Calculated properties

| formula | symmetry | case | experiment | method | remark | result |
|---|---|---|---|---|---|---|
| NaPSeTe | P3m1 | at p = 4.5 GPa | - | PBE | - | volume 28 Å³ per atom |
| YInN2 | R-3m | on the lattice of ScInN2 | - | PBE | - | shear modulus (Hill average) 121.0 GPa; Young's modulus (Hill average) 314.5 GPa; elastic constant C11 452.8 GPa; elastic constant C12 181.5 GPa; elastic constant C13 172.2 GPa |
| ordered Zr0.5Ti0.5N | R-3m | +1.5% (0001) biaxial strain | - | PBEsol | - | computed band gap 0.0 eV |
| ordered SrZr0.5Ti0.5O3 | Pmm2 | - | - | r2SCAN | - | volume 13 Å³ per atom |
| BaCdSb2 | I4/mmm | -4.5% (001) biaxial strain | - | r2SCAN | - | volume 31 Å³ per atom |
| Be2Ge | Fm-3m | +2.25% biaxial strain in the (110) plane | - | PBE | - | computed band gap 0.0 eV |
| Sr2CaMoO6 | Fm-3m | at p = 1.5 GPa | - | PBE | doubtful | hole mass (harmonic mean over directions) 1.596 m_e |
| ordered Ga0.75Al0.25Sb0.5As0.5 | P-4m2 | - | - | r2SCAN | - | hole mass (harmonic mean over directions) 0.119 m_e |
| MnS | Cmc21 | - | - | PBEsol | doubtful | hole mass (harmonic mean over directions) 1.195 m_e |
| ordered Sn0.2Ge0.8Se0.2Te0.8 | Cm | -3% (100) biaxial strain | - | rVV10 | - | hole mass (harmonic mean over directions) 0.236 m_e; energy relative to the unstrained cell 6.499 meV/atom; mean in-plane stress, positive in tension -0.626 GPa |
| TiSSe | - | atomically thin sheet | - | r2SCAN | - | work function 5.5 eV |
| zinc-blende CdS | F-43m | - | volume 24.81 Å³/atom (diffraction) | SevenNet-l3i5 (machine-learned potential) | - | volume 26 Å³ per atom |
| 2H-SiC | P63mc | started as wurtzite | SiC (cubic, beta, F-43m): formation enthalpy -65.3 kJ/mol (298.15 K) | WC | doubtful: it includes the strain energy of another functional's geometry | formation energy -0.3 eV per atom |
| ferrite (Fe) | - | - | saturation moment per atom 2.22 μB (ground state) | revPBE | - | net magnetic moment 2.2 μB per atom |
| Bi2ScSbSe2Te4 | - | sheet | - | HSE06 | - | computed smallest direct gap 1.671 eV |
| Ni2Ge | P63/mmc | - | - | LDA | - | density of states within about 0.2 eV of the Fermi level 0.612 states/eV per atom |
| ordered WSe0.5Te1.5 | P3m1 | - | - | PBE0 | - | computed band gap 1.8 eV |
| ordered LiCl0.5Br0.5 | P3m1 | - | - | B3LYP | - | computed band gap 6.8 eV |
| CdF2 | - | atomically thin sheet | - | PET-MAD-S 1.6 (machine-learned potential) | - | formation energy -2.4 eV per atom |
| HfZrTi4N6 | C2 | applied [001]–[010] shear of +2.25% | - | PBEsol | - | mean distance to the nearest neighbour 2.115 Å; shortest distance from N to its first shell of neighbours 2.079 Å; longest distance from N to its first shell of neighbours 2.241 Å |
| WSSe | P-6m2 | biaxially strained by +2% in the (0001) plane, cell otherwise fixed | - | GFN1-xTB (tight binding) | - | mean electron effective mass 0.54 electron masses |
| TaN | P63/mmc | - | volume 9.89 Å³/atom (diffraction) | PBE | - | volume 11 Å³ per atom |
| Sc4InN5 | R-3m | +1.5% biaxial strain in the (10-10) plane | - | PBE | - | volume 12 Å³ per atom |
| HfZr3N4 | P-6m2 | - | - | PW91 | - | density of states within about 0.4 eV of the Fermi level 0.273 states/eV per atom |